{"compound": "ZrAuAg", "space_group": "I4mm, No. 107", "method": "r²SCAN+SOC", "E_form [eV per atom]": -0.38}
{"compound": "HfRu2Ge", "space_group": "P4/mmm, No. 123", "method": "DFT-PBEsol", "bulk modulus [GPa]": 232}
{"compound": "Rb2LiTeH", "space_group": "P4/mmm, No. 123", "method": "mTASK", "electron band mass [m_e]": 0.56}
{"compound": "AgTlSe2", "space_group": "R-3m, No. 166", "method": "r²SCAN+D3(BJ)", "mean density of states in a window of roughly ±0.2 eV centred on EF [states/eV per atom]": 0.580, "mean Fermi velocity ⟨vF⟩ [10⁵ m/s]": 5.017}
{"compound": "AgMgInS3", "space_group": "Cm, No. 8", "method": "DFT-PBEsol", "calculated bandgap energy [eV]": 0.58}
{"compound": "Cu2As", "space_group": "P4/nmm, No. 129", "method": "DFT (LDA)", "atomic volume [Å3/atom]": 13.5, "expt.": "volume = 14.21 Å³/atom (diffraction)"}
{"compound": "SnGe5C2", "space_group": "Cmm2", "system": "at 8 GPa", "method": "DFT (r2SCAN)", "remark": "doubtful: the cell's symmetry or starting geometry may have kept it from a lower structure", "lowest ω_opt(Γ) (< 0 if imaginary) [cm⁻¹]": 22.60}
{"compound": "Sc3TiCu4", "space_group": "P4/mmm, No. 123", "method": "MACE-MPA-0 (machine-learned potential)", "atomic volume [Å3/atom]": 16.7}
{"compound": "CaAlNO", "space_group": "Pmc21, No. 26", "method": "HSE06+BSE", "refractive index n at 589 nm with electron-hole interaction": 2.130}
{"compound": "TaRh", "space_group": "P21/m, No. 11", "method": "DFT (r2SCAN)", "electron-phonon interaction constant lambda": 0.621, "electron MFP at room temperature [nm]": 5.308}
{"compound": "LaTiAlGe2", "space_group": "I-4m2", "method": "DFT-PBEsol", "atomic volume [Å3/atom]": 19.7}
{"compound": "Ag3CuS2", "space_group": "R-3m, No. 166", "method": "PET-OMat-S (machine-learned potential)", "remark": "without LO-TO splitting", "highest Γ-point phonon frequency [cm⁻¹]": 418}
{"compound": "MnCo4", "space_group": "I4/m", "method": "MEAM (force field)", "bulk modulus [GPa]": 189}
{"compound": "LaYAgZn", "space_group": "P4mm, No. 99", "method": "DFT (r2SCAN)", "E_form [eV per atom]": -0.33}
{"compound": "Sc2MnFeAu8", "space_group": "I4/mmm, No. 139", "method": "DFT (r2SCAN)", "net magnetic moment μ [Bohr magnetons per atom]": 0.64}
{"compound": "Rb3At2IBr3Cl3", "space_group": "Cm", "method": "DFT-PBEsol", "electron band mass [m_e]": 0.74}